DFT results

Compound & Symmetry & Case & expt. & Method & Remark & Result \\
\hline
Ba$_4$As$_3$ & I-43d & ε_[001] = -4.5%, uniaxial & - & DFT-PBEsol & - & DOS near E$_F$ (about ±0.4 eV) 0.636 states/eV per atom; E$_{strain}$ 13.83 meV per atom; applied uniaxial stress (σ > 0 for tension) -2.866 GPa \\
tetragonal K2SnBr6 & P4/mnc & - & K2SnBr6 (phase not stated): formation enthalpy -1218 kJ/mol (298 K) & DFT-PBE & - & ΔE$_f$ -1.28 eV per atom \\
Tl$_3$AsO$_3$ & R3m & - & - & rSCAN & - & ΔE$_f$ -0.96 eV per atom \\
HfAgGe & I4/mmm & - & - & DFT-PBEsol & - & ΔE$_f$ -0.44 eV per atom \\
ScInO$_3$ & R32 & biaxially strained by +2% in the (0001) plane & - & DFT-HSE06 & - & computed band gap E$_g$ 4.24 eV \\
K$_2$PbSnF$_6$ & P4/mmm & - & - & PET-MAD-S 1.6 (machine-learned potential) & - & ΔE$_f$ -2.57 eV per atom \\
InS & - & freestanding sheet, using the InSe cell parameters & - & DFT (LDA) & - & VBM depth below vacuum 6.33 eV \\
YHf2Nb & Pmm2 & - & - & DFT-r2SCAN & - & volume 23.1 Å^3/atom \\
Bi$_2$S$_3$ & - & freestanding sheet & - & DFT-PBE & - & electron affinity (EA) 5.36 eV \\
RuNi2 & Amm2 & - & - & DFT (LDA) & - & density 10.79 g/cm³; mean NN distance 2.475 Å; a-axis length 4.024 Å; lattice constant b 2.556 Å; c-axis length 13.08 Å; average distance from the Ni site to its 12 nearest neighbors 2.509 Å \\
MgInAlO4 & Imma & -2.25% biaxial strain in the (001) plane & - & r²SCAN+D3(BJ) & - & computed band gap E$_g$ 3.60 eV \\
rutile PbO$_2$ & - & ε_[001] = -3%, uniaxial & unstrained PbO2 (P42/mnm): highest zone-centre phonon 653 cm⁻¹ (Raman) & SevenNet-l3i5 (machine-learned potential) & without LO-TO splitting & maximum zone-center phonon frequency (no LO-TO splitting) 562 cm-1 \\
Co2 Er1 Pb7 & I4/mmm & - & - & DFT-PBE & - & a-axis length 4.726 Å; c-axis length 22.95 Å \\
Cu4TiS4 & I-42m & - & - & DFT-PBEsol & - & computed band gap E$_g$ 1.41 eV \\
NbTi3O8 & C2/m & +1.5% biaxial strain in the (001) plane & - & revPBE & - & highest spin magnetic moment among all atomic sites 0.066 Bohr magnetons \\
AuNiPdSb & P3m1 & - & - & DFT-PBEsol & - & volume 18.4 Å^3/atom \\